First-principles data

Within r2SCAN+rVV10, K4SSe (C2/m) is found to have a mean atomic volume of 29.3 Å3/atom.

Within GFN1-xTB (tight binding), Si5Ge (P2_1) is found to have a ΔE_mix vs. P43212 Ge and P43212 Si of -53.15 meV atom⁻¹.

In3Al2P4Sb (Imm2) (uniaxial ε_[100] = +1.6%, ε_⊥ = 0) was studied in DD-r2SCANH, where its calculated E_g (direct) equals 1.562 eV.

Within GGA-PBEsol, AuGaTe2 (I-42d) (remark: without LO-TO splitting) is found to have a highest Γ-point phonon frequency of 198 cm⁻¹.

Within r²SCAN, WSi (Amm2) is found to have a density of 11.86 g/cm3, a mean nearest-neighbour (NN) spacing of 2.513 angstrom and an avg. distance from Si to its 6 NNs of 2.513 angstrom.

Within GGA-PBEsol, In3Ga2AlAs6 (Pmm2) is found to have an elastic-constant Debye temperature T_D of 281.6 K.

Mg6ZnO7 (I4/mmm) was studied in GGA-PBEsol, where its incompressibility equals 165 GPa.

Within WC, La2InSi (P4/mmm) is found to have a DOS within ~0.2 eV of E_F of 0.687 states/eV per atom and a ⟨v_F⟩ of 3.766 10⁵ m/s.

zinc-blende ZnS (F-43m) ((110)-plane biaxial strain: +1%) was studied in GGA-PBEsol, where its mean atomic volume equals 19.4 Å3/atom. Measurements on unstrained ZnS (F-43m) find a volume of 19.09 Å³/atom (diffraction).

Ba2ScRuO6 (Fm-3m) was studied in HSE (remark: not the ground state), where its lowest optical phonon frequency at Γ (imaginary shown as negative) equals 119.8 cm⁻¹.

Within PET-MAD-S 1.6 (machine-learned potential), SrAl2S4 (I422) is found to have an incompressibility of 41 GPa.

Mg4GeSe5 (I4/m) (ε_biax = +1.5% in the (001) plane, all other strains zero) was studied in r²SCAN, where its elastic strain energy equals 4.592 meV atom⁻¹ and its half-trace of the in-plane stress tensor (compression negative) equals 2.238 GPa.

Rb4SSe (R-3m) was studied in r²SCAN, where its mean atomic volume equals 41.3 Å3/atom.

TaNbCo3Cu (R3m) was studied in SevenNet-l3i5 (machine-learned potential), where its C44 equals 45.43 GPa, its Hill-averaged Poisson ratio equals 0.369, its longitudinal wave speed c_L in a polycrystal equals 5.226 km/s, its v_t (polycrystal) equals 2.378 km/s and its elastic-constant Debye temperature T_D equals 338.9 K.

Within r²SCAN, InGaAl2P4 (Amm2) (remark: without LO-TO splitting) is found to have a highest Γ-point phonon frequency of 437 cm⁻¹.

ScIn2 (P6/mmm) was studied in OFR2, where its mean atomic volume equals 22.3 Å3/atom.

Sr2ZnO2I2 (C2/m) was studied in r²SCAN, where its a equals 11.76 angstrom, its cell parameter along the b axis equals 4.191 angstrom, its length of lattice vector c equals 8.454 angstrom, its density equals 4.974 g/cm3, its mean nearest-neighbour (NN) spacing equals 2.433 angstrom and its lattice parameter β (conventional cell) equals 122.5 deg.

Within GGA-PBEsol, PdCu4Sb (F-43m) ([001]–[110] shear strain: +2.25%) is found to have a DOS within ~0.2 eV of E_F of 0.396 states/eV per atom, an elastic strain energy of 0.975 meV atom⁻¹ and a shear stress of 1.060 GPa.

Within r²SCAN, BaZn2O3 (Immm) is found to have an a of 3.531 angstrom, a cell parameter along the b axis of 4.310 angstrom, a length of lattice vector c of 10.47 angstrom, a density of 6.588 g/cm3, a mean nearest-neighbour (NN) spacing of 2.131 angstrom and an avg. distance from Zn to its 5 NNs of 2.078 angstrom.

Ti2Mo2Cu (I4/mmm) was studied in GGA-PBEsol (remark: doubtful), where its ħω_p,c equals 3.161 eV and its ρλ product along [001] equals 16.65 10⁻¹⁶ Ω m².

BaCoCuP2 (I-4m2) was studied in GGA-PBEsol, where its ΔH_f equals -0.69 eV per atom.

Within GGA-PBEsol, NaCuMgSnSe4 (I-4) is found to have a ΔH_f of -0.63 eV per atom.

Within PET-OMAD-S (machine-learned potential), Ti3Mo2Rh (P4/mmm) is found to have a mean atomic volume of 14.9 Å3/atom.

Co4Ga3Ge (P4/mmm) was studied in PET-OMat-S (machine-learned potential), where its ΔH_f equals -0.21 eV per atom.